When Bi6Mg5CaBa3 (P31m, trigonal) (start: r²SCAN) is calculated with G₀W₀@r²SCAN, the least direct gap by G0W0 from r2SCAN is 1.42 eV and the excess of the least direct gap over the band gap by G0W0 from r2SCAN is 0.00 eV.
When SrZrSeS2 (Pnma) (start: r²SCAN) is calculated with G₀W₀@r²SCAN, the least direct gap by G0W0 from r2SCAN is 2.00 eV and the excess of the least direct gap over the band gap by G0W0 from r2SCAN is 0.00 eV.
We ran G₀W₀@r²SCAN on Al4GaAs5 (I-4, tetragonal) (start: r²SCAN) and found that its least direct gap by G0W0 from r2SCAN is 2.91 eV and its excess of the least direct gap over the band gap by G0W0 from r2SCAN is 0.51 eV.
We ran G₀W₀@r²SCAN on NbBaO2N (P31, trigonal) (start: r²SCAN) and found that its least direct gap by G0W0 from r2SCAN is 3.31 eV and its excess of the least direct gap over the band gap by G0W0 from r2SCAN is 0.21 eV.
We ran G₀W₀@r²SCAN on YOF (C2/c, monoclinic) (start: r²SCAN) and found that its least direct gap by G0W0 from r2SCAN is 7.60 eV and its excess of the least direct gap over the band gap by G0W0 from r2SCAN is 0.06 eV. Measurements on YOF (R-3m) find a band gap of 7.2 eV (powder).
When BeSiAs2 (P-4m2, tetragonal) (start: r²SCAN) is calculated with G₀W₀@r²SCAN, the least direct gap by G0W0 from r2SCAN is 1.87 eV and the excess of the least direct gap over the band gap by G0W0 from r2SCAN is 0.24 eV.
When AuKS (Cmcm, orthorhombic) is calculated with G₀W₀@r²SCAN, the least direct gap by G0W0 from r2SCAN is 3.92 eV and the excess of the least direct gap over the band gap by G0W0 from r2SCAN is 0.21 eV.
When Ba3PCl3 (Pm-3m, cubic) is calculated with G₀W₀@r²SCAN, the least direct gap by G0W0 from r2SCAN is 2.31 eV and the excess of the least direct gap over the band gap by G0W0 from r2SCAN is 0.00 eV.
We ran G₀W₀@r²SCAN on Mg4Li4Rb3H5F10 (Cmmm, orthorhombic) (start: r²SCAN) and found that its least direct gap by G0W0 from r2SCAN is 9.62 eV and its excess of the least direct gap over the band gap by G0W0 from r2SCAN is 0.00 eV.
When CsLiBe2I3BrCl2 (C2) is calculated with G₀W₀@r²SCAN, the least direct gap by G0W0 from r2SCAN is 6.79 eV and the excess of the least direct gap over the band gap by G0W0 from r2SCAN is 0.15 eV.
When BeP2 (Pna21, orthorhombic) (start: r²SCAN) is calculated with G₀W₀@r²SCAN, the least direct gap by G0W0 from r2SCAN is 2.72 eV and the excess of the least direct gap over the band gap by G0W0 from r2SCAN is 0.52 eV.
When AlN (P63mc, hexagonal) is calculated with G₀W₀@r²SCAN, the least direct gap by G0W0 from r2SCAN is 3.65 eV and the excess of the least direct gap over the band gap by G0W0 from r2SCAN is 0.19 eV. Measurements on AlN (F-43m) find a smallest direct gap of 5.93 eV (film, spectroscopic ellipsometry).
When InLiTe2 (P-4m2, tetragonal) is calculated with G₀W₀@r²SCAN, the least direct gap by G0W0 from r2SCAN is 2.13 eV and the excess of the least direct gap over the band gap by G0W0 from r2SCAN is 0.00 eV. When InLiTe2 (chalcopyrite, I-42d) is measured, the band gap is 1.46 eV.
When BiIO7S (P21/c, monoclinic) (start: r²SCAN) is calculated with G₀W₀@r²SCAN, the least direct gap by G0W0 from r2SCAN is 5.29 eV and the excess of the least direct gap over the band gap by G0W0 from r2SCAN is 0.03 eV.
We ran G₀W₀@r²SCAN on MgSiAs2 (Pna21, orthorhombic) (start: r²SCAN) and found that its least direct gap by G0W0 from r2SCAN is 2.62 eV and its excess of the least direct gap over the band gap by G0W0 from r2SCAN is 0.21 eV. Measurements on MgSiAs2 (I-42d) find a band gap of 1.83 eV.
We ran G₀W₀@r²SCAN on rutile GeO2 (start: r²SCAN) and found that its least direct gap by G0W0 from r2SCAN is 4.49 eV and its excess of the least direct gap over the band gap by G0W0 from r2SCAN is 0.00 eV. As measured, it has a band gap of 4.68 eV (rutile, 10 K, optical absorption).
We ran G₀W₀@r²SCAN on zinc-blende GaN (F-43m) (start: r²SCAN) and found that its least direct gap by G0W0 from r2SCAN is 3.32 eV and its excess of the least direct gap over the band gap by G0W0 from r2SCAN is 0.00 eV. When GaN (F-43m) is measured, the band gap is 3.27 eV (zinc-blende, approximate value).
We ran G₀W₀@r²SCAN on Be2LiCsI3Cl3 (P1, triclinic) and found that its least direct gap by G0W0 from r2SCAN is 6.89 eV and its excess of the least direct gap over the band gap by G0W0 from r2SCAN is 0.00 eV.
When MoO3 (P31c, trigonal) (start: r²SCAN) is calculated with G₀W₀@r²SCAN, the least direct gap by G0W0 from r2SCAN is 4.35 eV and the excess of the least direct gap over the band gap by G0W0 from r2SCAN is 0.20 eV. In experiments on MoO3 (orthorhombic alpha-MoO3, Pnma), the smallest direct gap is 3.2 eV (nanostructure, diffuse reflectance spectroscopy).
We ran G₀W₀@r²SCAN on 1T'''-MoS2 (start: r²SCAN) and found that its least direct gap by G0W0 from r2SCAN is 0.76 eV and its excess of the least direct gap over the band gap by G0W0 from r2SCAN is 0.02 eV.
We ran G₀W₀@r²SCAN on Ga2MgO4 (Imma, orthorhombic) and found that its least direct gap by G0W0 from r2SCAN is 5.49 eV and its excess of the least direct gap over the band gap by G0W0 from r2SCAN is 0.03 eV.
When SnCaCs2Cl6 (P4, tetragonal) (start: r²SCAN) is calculated with G₀W₀@r²SCAN, the least direct gap by G0W0 from r2SCAN is 4.68 eV and the excess of the least direct gap over the band gap by G0W0 from r2SCAN is 0.05 eV.
When spinel Al2CdO4 is calculated with G₀W₀@r²SCAN, the least direct gap by G0W0 from r2SCAN is 5.44 eV and the excess of the least direct gap over the band gap by G0W0 from r2SCAN is 0.00 eV.